rev-vdW-DF2 gives a Pb atom occupying a Bi lattice site (site 1 of 3) in nevskite (bismuth monoselenide) [P-3m1, No. 164] (1-in-18 replacement) a unit cell dimension a of 4.221 Å, a length of lattice vector c of 23.22 Å, a ⟨d⟩ from the doped site to its 3 NNs of 3.129 Å and a relative variation of the volume per atom of -0.104 %.

DFT-HSE06 gives a (110) slab of zinc-blende SiGe [F-43m, No. 216] (H-terminated 7.9 Å slab) a calculated E$_{g}$^dir of 1.990 eV.

SevenNet-l3i5 (machine-learned potential) predicts that a (010) slab of AlBN$_{2}$ [Cm, No. 8] (5.4-Å-thick slab) has a surface energy per unit area of 1.50 J/m^2.

MACE-MPA-0 (machine-learned potential) predicts that a (010) slab of CoCuSi$_{2}$ [Pmc2$_{1}$, No. 26] (11.3-Å-thick slab) has a surface energy per unit area of 1.43 J/m^2.

DFT-r2SCAN gives a (11-20) slab of magnesium silicon nitride (MgSiN$_{2}$) [P3m1, No. 156] (9.3-Å-thick slab) an ionization potential (IP) of 4.89 eV.

DFT-PBE gives ZrTiSi4 [Amm2] a cell volume per atom of 15.6 Å3/atom.

PET-OMat-S (machine-learned potential) predicts that SnPbSi$_{3}$Ge$_{5}$ [P1, No. 1] has a VRH shear modulus G of 37.11 GPa, a VRH Young's modulus of 91.00 GPa, a max. Γ phonon freq. (computed cell) of 367.9 1/cm and a ΔH$_{mix}$ relative to Sn$_{2}$Si$_{3}$Ge$_{5}$ (C2) and Pb$_{2}$Si$_{3}$Ge$_{5}$ (C2) of 1.108 meV per atom.

DFT-PBE gives a Cu atom occupying a Zn lattice site in MgZnO$_{2}$ [P-4m2, No. 115] (1-in-8 replacement) a unit cell dimension a of 3.271 Å, a length of lattice vector c of 4.581 Å, a ⟨d⟩ from the doped site to its 4 NNs of 2.017 Å and a relative variation of the volume per atom of -0.127 %.

PET-OMat-S (machine-learned potential) gives Ni6GaSi [P4/mmm] a cell volume per atom of 11.1 Å3/atom.

vdW-DF gives a 2D slab of Ga$_{8}$TeSe$_{3}$S$_{4}$ (remark: doubtful) an ionization potential (IP) of 5.91 eV.

DFT-r2SCAN predicts that a (010) slab of TaVO$_{5}$ [P2$_{1}$/m, No. 11] (7.4-Å-thick slab) has an ionization potential (IP) of 6.93 eV.

HSE03 predicts that Cu$_{2}$GaAlO$_{4}$ [C2/m, No. 12] (ε$_{biaxial}$ = +2.4%, strain plane (10-10)) has a calculated largest energy gap near the Fermi level of 2.355 eV and a calculated electronic gap between occupied and empty levels of 2.355 eV. Measurements on unstrained CuAl0.5Ga0.5O2 (alloy, R-3m) find a band gap of 2.84 eV (optical absorption).

DFT-PBEsol gives a (11-20) slab of Pb$_{2}$SeTe [R-3m, No. 166] (6.7-Å-thick slab) a calculated electronic band gap of 0.00 eV. Measurements on bulk PbSe0.5Te0.5 (alloy, Fm-3m) find a band gap of 0.3 eV (300 K, optical gap).

DFT-PBE predicts that a (100) slab of SrAg$_{2}$Sn$_{2}$ [I4/mmm, No. 139] (6.9-Å-thick slab) has a vacuum work function of 3.90 eV.

DFT-PBEsol predicts that Au$_{3}$Cd$_{2}$ [C2/m, No. 12] has a unit cell dimension a of 9.127 Å, a cell length b of 4.149 Å, a length of lattice vector c of 6.478 Å, a D$_{calc}$ of 15.14 g cm⁻³, an average distance from each atom to its closest neighbor of 2.876 Å and an angle β between the conventional lattice vectors a and c of 133.2 deg.

PET-MAD-S 1.6 (machine-learned potential) predicts that GeSi$_{5}$ [I-4m2, No. 119] has a cell volume per atom of 20.6 Å3/atom.